Calculated properties

TPSS run on AgSb2AlTe5 in P3m1, trigonal finished: density of states within about 0.2 eV of the Fermi level = 0.196 states/eV per atom
PBEsol run on ScTiC2 in R-3m, rhombohedral finished: density of states within about 0.2 eV of the Fermi level = 0.432 states/eV per atom, mean Fermi velocity = 5.630 10⁵ m/s
PBEsol run on Sc2V2GeSi in P4mm finished: density of states within about 0.2 eV of the Fermi level = 0.999 states/eV per atom, spin polarisation near the Fermi level = 0.93 %, largest spin moment on one atom = 0.121 μB
r2SCAN+rVV10 run on Zr2Nb3C2N3 in R3m, rhombohedral finished: density of states within about 0.2 eV of the Fermi level = 0.327 states/eV per atom
r2SCAN+SOC run on TiTaC2 in Pmmn, orthorhombic, +0.8% uniaxial strain along [100] finished: density of states within about 0.2 eV of the Fermi level = 0.285 states/eV per atom, energy relative to the unstrained cell = 1.150 meV/atom, uniaxial stress, positive in tension = 4.222 GPa
rSCAN run on GePbCSn in Pmm2, orthorhombic finished: density of states within about 0.2 eV of the Fermi level = 0.303 states/eV per atom, mean Fermi velocity = 6.853 10⁵ m/s
r2SCAN+rVV10 run on Pt2Si in P63/mmc, hexagonal, at 4 GPa finished: density of states within about 0.2 eV of the Fermi level = 0.379 states/eV per atom
SCAN run on Na4AgTl3 in P-4m2, tetragonal (remark: doubtful) finished: density of states within about 0.2 eV of the Fermi level = 0.377 states/eV per atom
LDA run on CaCdSn in P-62m, hexagonal finished: density of states within about 0.2 eV of the Fermi level = 0.132 states/eV per atom
AM05 run on Ag3Pd3Sn2 in Pmm2, orthorhombic, on the lattice of Ag3Cu3Sn2 finished: density of states within about 0.2 eV of the Fermi level = 0.366 states/eV per atom
WC run on Fe3NiB2 in Fmm2 finished: density of states within about 0.2 eV of the Fermi level = 0.882 states/eV per atom, spin polarisation near the Fermi level = -16.70 %, largest spin moment on one atom = 1.777 μB
r2SCAN run on Ag3In in P-3m1, trigonal, -1.2% biaxial strain in the (0001) plane finished: density of states within about 0.2 eV of the Fermi level = 0.246 states/eV per atom, energy relative to the unstrained cell = 2.612 meV/atom, mean in-plane stress, positive in tension = -1.833 GPa
PBE run on BiTiO3 in Pm-3m finished: density of states within about 0.2 eV of the Fermi level = 0.475 states/eV per atom
PBEsol run on L12 TiCo3 in Pm-3m, -1% biaxial strain in the (110) plane finished: density of states within about 0.2 eV of the Fermi level = 1.305 states/eV per atom, mean Fermi velocity = 2.432 10⁵ m/s, largest spin moment on one atom = 0.143 μB, mean in-plane stress, positive in tension = -2.079 GPa
vdW-DF-cx run on IrFe3 in Cmmm, orthorhombic, at 4 GPa finished: density of states within about 0.2 eV of the Fermi level = 0.956 states/eV per atom, mean Fermi velocity = 3.158 10⁵ m/s, spin polarisation near the Fermi level = -7.47 %, largest spin moment on one atom = 2.670 μB
PBE run on NbReGe2Si2 in Cm, +1% biaxial strain in the (001) plane, other dimensions held finished: density of states within about 0.2 eV of the Fermi level = 0.249 states/eV per atom
PBEsol run on Hg2PBr in R3m, rhombohedral, on the lattice of Hg2PCl finished: density of states within about 0.2 eV of the Fermi level = 0.129 states/eV per atom
r2SCAN run on Ga5N4As in R3m, rhombohedral finished: density of states within about 0.2 eV of the Fermi level = 0.149 states/eV per atom
r2SCAN run on NbWAsP3 in Cm, monoclinic finished: density of states within about 0.2 eV of the Fermi level = 0.384 states/eV per atom
PBEsol run on PdPtGeSi in Pm, monoclinic finished: density of states within about 0.2 eV of the Fermi level = 0.240 states/eV per atom
PBE run on ZnGeAs2 in R3m, rhombohedral, +5.4% shear strain between [1-100] and [0001] (remark: doubtful: the k-mesh, or the interpolation on it, may be too coarse) finished: density of states within about 0.2 eV of the Fermi level = 0.155 states/eV per atom, mean Fermi velocity = 4.565 10⁵ m/s
PBEsol run on B11 TiAg in P4/nmm, at 1.5 GPa (remark: doubtful) finished: density of states within about 0.2 eV of the Fermi level = 0.495 states/eV per atom, mean Fermi velocity = 3.599 10⁵ m/s
LAK run on Cu2HfVO4 in P4/mmm, tetragonal, on the lattice of Li2HfVO4 finished: density of states within about 0.2 eV of the Fermi level = 0.239 states/eV per atom, spin polarisation near the Fermi level = 18.76 %, largest spin moment on one atom = 2.345 μB
PBEsol run on HfSnS4 in Cmmm, orthorhombic, at 1 GPa finished: density of states within about 0.2 eV of the Fermi level = 0.083 states/eV per atom
r2SCAN run on SrAu5 in P6/mmm, hexagonal, +1.5% uniaxial strain along [0001] finished: density of states within about 0.2 eV of the Fermi level = 0.297 states/eV per atom, energy relative to the unstrained cell = 1.736 meV/atom, uniaxial stress, positive in tension = 1.865 GPa
PBEsol run on NiFe in C2/m, monoclinic, -1.5% biaxial strain in the (100) plane finished: density of states within about 0.2 eV of the Fermi level = 0.872 states/eV per atom, mean Fermi velocity = 3.011 10⁵ m/s, spin polarisation near the Fermi level = -61.36 %, largest spin moment on one atom = 2.631 μB; vs measured: unstrained NiFe (alloy, Fm-3m): ordered moment = 2.6 μB (for Fe, neutron diffuse scattering)
r2SCAN run on MgCo2O3 in P3m1, trigonal, at 16 GPa (remark: doubtful) finished: density of states within about 0.2 eV of the Fermi level = 0.272 states/eV per atom, spin polarisation near the Fermi level = -55.74 %
PBEsol run on CsCl-type ZrRu finished: density of states within about 0.2 eV of the Fermi level = 0.309 states/eV per atom, mean Fermi velocity = 6.137 10⁵ m/s
PBEsol run on Li2RhGa in F-43m finished: density of states within about 0.2 eV of the Fermi level = 0.326 states/eV per atom, mean Fermi velocity = 7.843 10⁵ m/s
r2SCAN+rVV10 run on MgRuP2 in R3m, rhombohedral finished: density of states within about 0.2 eV of the Fermi level = 0.842 states/eV per atom, mean Fermi velocity = 3.440 10⁵ m/s
WC run on Pd7Ga3 in C2/m, monoclinic, -3% biaxial strain in the (001) plane (remark: doubtful: the average over energy may be far from the value at the Fermi level itself, and can even change the other way) finished: density of states within about 0.2 eV of the Fermi level = 0.282 states/eV per atom
WC run on W2VGe2Si4 in C2/m, monoclinic finished: density of states within about 0.2 eV of the Fermi level = 0.320 states/eV per atom